Computed values

When orthorhombic Ge1 O6 Pb2 Zr1 (Amm2) (ordered, space group Amm2, 50% unlike pairs) is calculated with SevenNet-0+D3(BJ) (machine-learned potential), the mean atomic volume is 14.0 A^3/atom.

We ran RPBE on rhombohedral Al2 P1 Sb1 (R3m) (at 2 GPa) and found that its mean atomic volume is 25.0 A^3/atom.

We ran PET-OMat-S (machine-learned potential) on monoclinic Cr2 Mo1 N4 W1 (Cm) (biaxial ε∥ = -2.4%, (100) plane) and found that its mean atomic volume is 8.9 A^3/atom.

We ran rVV10 on rhombohedral Cd1 Se2 Sn1 Te1 (R3m) and found that its mean atomic volume is 27.7 A^3/atom.

When Na2ZnO2 (Ibam) is calculated with PBE, the mean atomic volume is 13.8 A^3/atom.

We ran r2SCAN on NiS (Fm-3m) (+0.5% biaxial strain in the (001) plane) and found that its mean atomic volume is 13.1 A^3/atom. In experiments on unstrained NiS (R3m), the volume is 14.02 Å³/atom (diffraction).

We ran GFN1-xTB (tight binding) on InGaAlP3 (P3m1) and found that its mean atomic volume is 23.2 A^3/atom.

When orthorhombic Bi1 In1 S2 Te1 (Imm2) is calculated with PBEsol, the mean atomic volume is 33.0 A^3/atom.

When Ta6NbC7 (Immm) is calculated with r2SCAN, the mean atomic volume is 11.1 A^3/atom.

When CdZnW2O8 (P2) (-1.2% uniaxial strain along [100]) is calculated with PBEsol, the mean atomic volume is 11.7 A^3/atom.

When chalcopyrite CuGaSe2 (I-42d) is calculated with PBE+D3(BJ), the mean atomic volume is 21.8 A^3/atom. Experiment gives it a volume of 21.76 Å³/atom (293 K, diffraction).

We ran PBEsol on NaCs3BrICl2 (P4/mmm) and found that its mean atomic volume is 43.2 A^3/atom.

When nickeline (nickel arsenide) is calculated with PBE, the mean atomic volume is 14.6 A^3/atom. In the lab, NiAs (P63/mmc) shows a volume of 14.07 Å³/atom (diffraction).

We ran PBEsol on Sr2TiMnO6 (P4/mmm) (+2.4% uniaxial strain along [110]) (remark: not the ground state) and found that its mean atomic volume is 11.5 A^3/atom.

We ran PET-OMAD-S (machine-learned potential) on orthorhombic trilithium arsenate (Pmn21) (biaxial ε∥ = +0.5%, (001) plane) and found that its mean atomic volume is 10.6 A^3/atom.

When In7CCl12 (R-3) is calculated with PET-MAD-S 1.6 (machine-learned potential), the mean atomic volume is 26.1 A^3/atom.

We ran MACE-MPA-0 (machine-learned potential) on Pd5CaSe (P4/mmm) and found that its mean atomic volume is 17.7 A^3/atom.

When orthorhombic Cr2 P4 Ta1 W1 (Amm2) is calculated with AM05, the mean atomic volume is 13.3 A^3/atom.

When InGaO3 (Cm) is calculated with PBE+D4, the mean atomic volume is 14.9 A^3/atom. In the lab, InGaO3 (P63/mmc) shows a volume of 11.42 Å³/atom (diffraction).

We ran revTPSS on Pd (Fm-3m) and found that its mean atomic volume is 14.6 A^3/atom. Experiment gives it a volume of 14.71 Å³/atom (diffraction).

When trigonal Cu8 S7 Se1 (P3m1) is calculated with SevenNet-l3i5 (machine-learned potential), the mean atomic volume is 17.9 A^3/atom.

When ZrSiO4 (P2/c) (at 8 GPa) is calculated with rigid-ion Morse (force field) (remark: doubtful: it relaxed to a cell whose proportions differ from the given one's by over 8%), the mean atomic volume is 11.4 A^3/atom. In the lab, ZrSiO4 (I41/amd) at ambient pressure shows a volume of 10.86 Å³/atom (diffraction).

When CuAu-ordered Ga2PAs (P-4m2) is calculated with GFN1-xTB (tight binding), the mean atomic volume is 23.2 A^3/atom.

We ran PET-OMAD-S (machine-learned potential) on monoclinic C2 Ge2 Si3 Sn1 (Pm) and found that its mean atomic volume is 15.7 A^3/atom.

We ran PBE on orthorhombic hafnium titanate (Pmn21) (at 20 GPa) and found that its mean atomic volume is 10.7 A^3/atom.

We ran PBE on Hf2ZrTaSi4 (Pmmm) (at 12 GPa) and found that its mean atomic volume is 15.9 A^3/atom.

We ran PBEsol on monoclinic Al7 As6 Ga2 P3 (Cm) and found that its mean atomic volume is 22.0 A^3/atom.

We ran PBE+D3(BJ) on trigonal S3 Se3 Ti1 Zr2 (P3m1) (remark: doubtful) and found that its mean atomic volume is 21.8 A^3/atom.

We ran PBEsol on tetragonal Ca1 O4 Sr1 (I422) (-1.5% uniaxial strain parallel to [001]) and found that its mean atomic volume is 12.2 A^3/atom.

We ran PET-MAD-S 1.6 (machine-learned potential) on monoclinic Hf1 O8 Ti2 Zr1 (Cm) and found that its mean atomic volume is 13.3 A^3/atom.

We ran rev-vdW-DF2 on BaMg2Bi2 (P-3m1) and found that its mean atomic volume is 35.7 A^3/atom. In experiments on it, the volume is 33.63 Å³/atom (diffraction).

When Y2Zr2O7 (Fd-3m) (-1.6% biaxial strain in the (001) plane) is calculated with PBEsol, the mean atomic volume is 12.6 A^3/atom.